DFT results

chalcopyrite AgFeSe2 (I-42d) by HSE06+D3 → calculated minimum direct band gap 1.77 eV
NaInTe₂ (I4/mcm) by SCAN → calculated minimum direct band gap 1.10 eV
CsDyZnTe₃ (Cmcm), r2SCAN+rVV10 optimized structure by TASK (remark: 4f levels left out) → calculated minimum direct band gap 2.50 eV [expt.: band gap 2.12 eV (orthorhombic, approximate)]
half-Heusler hafnium nickel tin by B3LYP → calculated minimum direct band gap 1.90 eV
sodium indate (R-3m) by AM05 → calculated minimum direct band gap 2.15 eV [expt.: band gap 3.9 eV (powder)]
chalcopyrite copper gallium diselenide, geometry: r2SCAN by r2SCANh → calculated minimum direct band gap 1.22 eV [expt.: band gap 1.68 eV (bulk)]
orthorhombic caesium sulfate by PBE → calculated minimum direct band gap 4.99 eV
β-ruthenium tetraphosphide, geometry: r2SCAN by r2SCAN0 → calculated minimum direct band gap 2.96 eV [expt.: band gap 0.64 eV (h, triclinic, powder, 400 to 550 K, thermal gap, twice the resistivity activation energy, resistivity vs temperature)]
mohite (dicopper tin trisulfide) by PBE0 → calculated minimum direct band gap 1.42 eV
Ba6BiB3S12 (P21/c), on the r2SCAN+rVV10 structure by LC-ωPBE → calculated minimum direct band gap 8.25 eV
magnetite (ferroferric oxide) (Fd-3m) by B3LYP → calculated minimum direct band gap 1.05 eV
neighborite (sodium magnesium fluoride) by PBE0 → calculated minimum direct band gap 10.02 eV
tetrapotassium hexaniobate (Pna2₁), geometry: r2SCAN by G₀W₀@r2SCAN, plus r2SCAN's shift by spin-orbit coupling → calculated minimum direct band gap 4.73 eV [expt.: band gap 3.3 eV (approximate value)]
gadolinium orthoferrite (GdFeO₃) by PBE0 → calculated minimum direct band gap 4.40 eV [expt.: band gap 2.21 eV (powder, UV-vis absorption)]
Mg₄Nb₂O₉ (P-3c1) by HSEsol → calculated minimum direct band gap 5.39 eV
NaBa₂Cu₃S₅ (C2/m) by LAK → calculated minimum direct band gap 1.07 eV